Simulation summary

Formula  Symmetry  System  Theory  Remark  Result  experiment
Ba2SnPbO6  P4/mmm  -  DFT-PBEsol  -  mass density 7.739 g/cm3; nearest-neighbor distance averaged over all atoms 2.255 Å; length of lattice vector a 5.957 Å; unit-cell edge length c 4.212 Å; avg. NN distance at the Sn site (6 neighbors) 2.071 Å  -
Li2SbNbO6  Amm2  -  DFT-PBE  -  mass density 3.679 g/cm3; nearest-neighbor distance averaged over all atoms 1.915 Å; length of lattice vector a 5.695 Å; lattice constant b 6.738 Å; unit-cell edge length c 7.634 Å; avg. NN distance at the Sb site (5 neighbors) 1.979 Å  -
Au8S  Immm  -  DFT-PBEsol  -  mass density 15.82 g/cm3; nearest-neighbor distance averaged over all atoms 2.510 Å; length of lattice vector a 5.799 Å; lattice constant b 7.316 Å; unit-cell edge length c 7.954 Å; average first-shell bond length around the Au site 2.878 Å  -
PtTi2  Fm-3m  -  DFT-PBEsol  -  mass density 8.751 g/cm3; nearest-neighbor distance averaged over all atoms 2.617 Å; length of lattice vector a 6.044 Å; avg. NN distance at the Ti site (4 neighbors) 2.617 Å  -
Cs2CdSe2O6  R-3m  -  DFT-r2SCAN  -  mass density 5.069 g/cm3; nearest-neighbor distance averaged over all atoms 2.044 Å; length of lattice vector a 5.852 Å; unit-cell edge length c 20.95 Å; avg. NN distance at the Cs site (9 neighbors) 3.228 Å  a = 5.825, c = 20.801 Å (298 K, diffraction)
HfMoO4  Pc  -  DFT-PBEsol  -  mass density 8.711 g/cm3; nearest-neighbor distance averaged over all atoms 2.032 Å; length of lattice vector a 4.992 Å; lattice constant b 5.042 Å; unit-cell edge length c 5.236 Å; lattice parameter β (conventional cell) 101.8 deg  -
zinc-blende SiGe  F-43m  -  DFT-PBEsol  -  mass density 3.934 g/cm3; nearest-neighbor distance averaged over all atoms 2.399 Å  -
V3Nb3Si2  R32  -  DFT-PBEsol  -  mass density 6.989 g/cm3; nearest-neighbor distance averaged over all atoms 2.503 Å; length of lattice vector a 6.891 Å; unit-cell edge length c 8.453 Å; avg. NN distance at the V site (14 neighbors) 2.830 Å  -
SnGe3  P-4m2  -  DFT-PBEsol  -  mass density 5.446 g/cm3; nearest-neighbor distance averaged over all atoms 2.525 Å; length of lattice vector a 4.165 Å; unit-cell edge length c 5.915 Å; avg. NN distance at the Sn site (4 neighbors) 2.617 Å  -
BAl3AsSb3  R3m  -  DFT-PBE  -  mass density 4.314 g/cm3; nearest-neighbor distance averaged over all atoms 2.476 Å; length of lattice vector a 4.147 Å; unit-cell edge length c 41.24 Å; avg. NN distance at the B site (4 neighbors) 2.446 Å  -
spinel dicobalt silicate  -  ε_biax = +3% in the (001) plane  DFT-PBE  -  mass density 4.964 g/cm3; nearest-neighbor distance averaged over all atoms 1.782 Å; shortest Si–neighbor distance in the first coordination shell 1.672 Å; first-shell Si bond distance (max.) 1.672 Å  unstrained Co2SiO4 (γ (spinel), Fd-3m): density 5.173 g/cm³ (296 K, X-ray diffraction)
rock-salt NaBr  Fm-3m  +3% uniaxial strain along [001]  DFT-PBE  -  mass density 3.072 g/cm3; nearest-neighbor distance averaged over all atoms 2.995 Å; shortest Na–neighbor distance in the first coordination shell 2.995 Å; first-shell Na bond distance (max.) 3.101 Å; mean transverse strain ε_trans -0.551 %  unstrained NaBr (NaCl structure, Fm-3m): density 3.2 g/cm³
Y6ScAlN8  C2/m  -  DFT (LDA)  -  mass density 5.762 g/cm3; nearest-neighbor distance averaged over all atoms 2.322 Å; length of lattice vector a 21.69 Å; lattice constant b 3.317 Å; unit-cell edge length c 5.774 Å; lattice parameter β (conventional cell) 95.42 deg  -
Pb2SSe  Fd-3m  -  DFT-PBEsol  -  mass density 8.067 g/cm3; nearest-neighbor distance averaged over all atoms 2.982 Å; length of lattice vector a 12.01 Å  -
AgCoO2 (silver cobaltite)  P6_3mc  -  DFT-PBE  -  mass density 7.506 g/cm3; nearest-neighbor distance averaged over all atoms 2.111 Å; length of lattice vector a 2.849 Å; unit-cell edge length c 12.52 Å; min. NN distance for Ag 2.705 Å  -
Zr2FeAu3  R-3m  -  DFT-PBEsol  doubtful  mass density 13.31 g/cm3; nearest-neighbor distance averaged over all atoms 2.749 Å; length of lattice vector a 5.297 Å; unit-cell edge length c 12.78 Å; avg. NN distance at the Au site (12 neighbors) 2.865 Å  -